We ran PET-MAD-S 1.6 (machine-learned potential) on BeCu₂TiTe₄ [I4̄] and found that its bulk modulus B is 56 GPa.
When FeCu₁₂In₃ [P4/mmm] (uniaxial strain ε = +1.5% along [100]) is calculated with HSE06 (remark: doubtful: the run may have ended in a false, metastable or unconverged electronic or spin state), the magnetic moment is 0.18 μB/atom.
We ran rVV10 on C₄H₄Cl₂ [P1̄] and found that its m_e* is 1.19 m_e.
We ran HSE06+BSE on ScGa₂YN₄ [Pmm2] and found that its n_BSE(589 nm) is 2.674.
When Zn₈S₃O₂SeTe₂ [Pmm2] is calculated with SevenNet-l3i5 (machine-learned potential) (remark: without LO-TO splitting), the maximum zone-center phonon frequency (no LO-TO splitting) is 411 1/cm.
When Ta2WGe2 [P4/mbm] is calculated with HSE06, the V/N is 16.0 Å^3/atom.
We ran r²SCAN on BaSrNb₄O₁₂ [P2/m] and found that its V/N is 13.6 Å^3/atom.
We ran N12-SX on V₄InAlC₂ [P6̄m2] and found that its D(E) averaged from about 0.2 eV below to about 0.2 eV above E_F is 0.438 states/eV per atom.
Measurements on C5H6N4O (P21) find a volume of 9.37 Å³/atom (295 K, diffraction). We ran HSE06+D3 on C₅H₆N₄O [P2₁] and found that its V/N is 9.0 Å^3/atom.
When WRu [Pm3̄m] (same cell size and shape as TiRu) is calculated with r²SCAN, the mean nearest-neighbour distance is 2.655 Å and the ⟨d⟩ from the W site to its 8 NNs is 2.655 Å.
When BaAl₂Fe₂O₇ [P6₃/m] (under 4.5 GPa pressure) is calculated with MACE-MPA-0 (machine-learned potential), the bulk modulus B is 129 GPa.
When Sn5Se4 [I4/m] is calculated with r²SCAN, the V/N is 30.3 Å^3/atom.